Calculated properties

Within MACE-MPA-0 (machine-learned potential), Al₂GaInP₄ (R3m, rhombohedral) (-0.75% (101̄0) biaxial strain) is found to have a volume of 22.0 A^3/atom.
Within rigid-ion Morse (force field), GeSiO4 (P63) (-2% biaxial strain in the (0001) plane) (remark: doubtful) is found to have a ΔE vs. the undeformed cell of 6.206 meV/atom and an average in-plane stress (σxx + σyy)/2 (tensile > 0) of -1.747 GPa.
matlockite (PbFCl) (P4/nmm) was studied in GW (G0W0 from PBE), where its calculated lowest direct band-gap energy E_dir equals 4.822 eV. Experiment gives it a band gap of 5.2 eV (single crystal, reflection spectroscopy).
FeCsSe₂ (Immm, orthorhombic) (non-spin-polarized) was studied in DFT (PBE), where its lattice parameter a equals 5.393 Å, its cell length b equals 7.267 Å, its c lattice constant equals 12.76 Å, its D_calc equals 4.603 g/cc and its average distance from each atom to its closest neighbor equals 2.602 Å.